crystal & space group & system & method & remark & highest zone-center phonon [cm-1] & observed \\
\hline
Co3CuAl2 & P3m1 & - & EAM (force field) & doubtful: it relaxed to a cell whose proportions differ from the given one's by over 8%; without LO-TO splitting & 305 & - \\
PbHg5S2Te4 & P3m1 & - & r²SCAN & without LO-TO splitting & 240 & - \\
PtAg$_{3}$ & P6$_{3}$/mmc, #194 & starting from the Cmcm structure & PET-OMAD-S (machine-learned potential) & without LO-TO splitting & 201 & - \\
LiSr$_{2}$AgP$_{2}$ & P-6m2, #187 & - & AM05 & without LO-TO splitting & 407 & - \\
Ag$_{2}$UO$_{4}$ & Cmmm, #65 & - & GGA-PBEsol & without LO-TO splitting & 607 & - \\
V7Co & Pm-3 & - & MACE-MPA-0 (machine-learned potential) & without LO-TO splitting & 193 & - \\
COS & R3m, #160 & - & PET-OMat-S+D3(BJ) (machine-learned potential) & without LO-TO splitting & 2027 & COS (R3m): highest zone-centre phonon 2004 cm⁻¹ (film, 65 K, infrared transmission at normal incidence) \\
TiWNiAl$_{5}$ & P2, #3 & - & PET-OMat-S (machine-learned potential) & without LO-TO splitting & 396 & - \\
MgTi$_{3}$Cu$_{4}$ & R-3m, #166 & - & EAM (force field) & without LO-TO splitting & 324 & - \\
PoAsBr & P3m1, #156 & - & PET-MAD-S 1.6+D3(BJ) (machine-learned potential) & without LO-TO splitting & 215 & - \\
ordered ScHf$_{3}$As$_{0.5}$P$_{1.5}$ & Amm2, #38 & - & PET-OMAD-S (machine-learned potential) & without LO-TO splitting & 328 & - \\
CoPtSi4 & P4/mmm & - & PET-OMat-S (machine-learned potential) & without LO-TO splitting & 388 & - \\
NbIr$_{2}$Co & Ama2, #40 & - & SevenNet-0 (machine-learned potential) & without LO-TO splitting & 182 & - \\
Pd$_{2}$CuGa & P4/mmm, #123 & (001) plane strained biaxially by +0.8% & r²SCAN & without LO-TO splitting & 222 & - \\
InAlS$_{3}$ & P6$_{3}$/mmc, #194 & (10-10) plane strained biaxially by +1% & GGA-PBEsol & without LO-TO splitting & 452 & - \\
Sc$_{4}$ZrCd$_{5}$ & P4/mmm, #123 & - & PET-OMAD-S (machine-learned potential) & without LO-TO splitting & 192 & - \\
HgMoIr$_{2}$ & P4/mmm, #123 & - & PET-MAD-S 1.6 (machine-learned potential) & without LO-TO splitting & 225 & - \\
La$_{3}$Au$_{2}$ & R-3c, #167 & - & PET-OMAD-S (machine-learned potential) & without LO-TO splitting & 125 & - \\
BaSrYVO6 & I-4 & - & PET-OMAD-S (machine-learned potential) & without LO-TO splitting & 768 & - \\
NiPt$_{5}$Zn$_{4}$ & P4/mmm, #123 & - & MACE-MPA-0 (machine-learned potential) & without LO-TO splitting & 207 & - \\
Zr$_{2}$MoC$_{2}$ & P-6m2, #187 & - & PET-OMAD-S (machine-learned potential) & without LO-TO splitting & 587 & - \\
Mg3Cu3Bi4 & P-43m & - & PET-OMat-S (machine-learned potential) & without LO-TO splitting & 183 & - \\
Hf$_{6}$N$_{6}$TeS$_{2}$ & P-31m, #162 & - & GGA-PBEsol & without LO-TO splitting & 676 & - \\
ordered Cd$_{0.5}$Hg$_{0.5}$S$_{0.5}$Te$_{0.5}$ & P3m1, #156 & (11-20) plane strained biaxially by +1.5% & DFT-LDA & without LO-TO splitting & 247 & - \\